First-principles data

According to DFT-r2SCAN, L12 MnPt3 [Pm-3m] ((110) plane strained biaxially by +1.6%) has a volume per atom of 15.2 Å³ per atom. Measurements on unstrained MnPt3 (Pm-3m) find a volume of 14.83 Å³/atom (diffraction).

According to r²SCAN+D3(BJ)+SOC, HfZrTi2N4 [Pmm2] has a volume per atom of 10.6 Å³ per atom.

According to DFT (LDA), AgPN2 [I-42d] (pressure: 16 GPa) has a volume per atom of 10.0 Å³ per atom.

According to r²SCAN+D4, MgCd2Te3 [Cmc21] has a volume per atom of 34.3 Å³ per atom.

According to DFT-HSE06, VTa4MoC6 [P-3m1] has a volume per atom of 10.5 Å³ per atom.

At the DFT-PBEsol level, Cr2O [P-3m1] (remark: not the ground state; doubtful) shows a volume per atom of 9.2 Å³ per atom.

According to DFT-PBEsol, LaGa2Cu3O6 [C2/m] (remark: doubtful: it relaxed to a cell whose proportions differ from the given one's by over 8%) has a volume per atom of 12.8 Å³ per atom.

At the DFT-PBEsol level, Y2ScIn3Se6 [C2/m] (remark: doubtful: it relaxed to a cell whose proportions differ from the given one's by over 8%) shows a volume per atom of 26.2 Å³ per atom.

According to DFT (LDA), SnHfO3 [R3m] has a volume per atom of 13.8 Å³ per atom.

At the HSE12s level, TaNb3C3 [R3m] shows a volume per atom of 12.2 Å³ per atom.

At the DFT-r2SCAN level, α-CdSO4 [Pmn21] (pressure: 8 GPa) shows a volume per atom of 11.2 Å³ per atom. As measured, CdSO4 (Pmn21) at ambient pressure has a volume of 12.12 Å³/atom (diffraction).

According to DFT-PBEsol, Ta4Ti2C3 [P3m1] has a volume per atom of 13.3 Å³ per atom.

According to DFT-HSE06, LuCuSi [P63mc] has a volume per atom of 17.5 Å³ per atom. Measurements on LuCuSi (P63/mmc) find a volume of 17.33 Å³/atom (diffraction).

At the DFT-r2SCAN level, LiCd2InTe4 [I-42m] shows a volume per atom of 34.3 Å³ per atom.

According to MACE-MPA-0 (machine-learned potential), Ba2Sr2Bi2O [I4/mmm] has a volume per atom of 36.0 Å³ per atom.

At the DFT-r2SCAN level, Mg2C [Fm-3m] ((110) plane strained biaxially by +2.25%) shows a volume per atom of 13.8 Å³ per atom.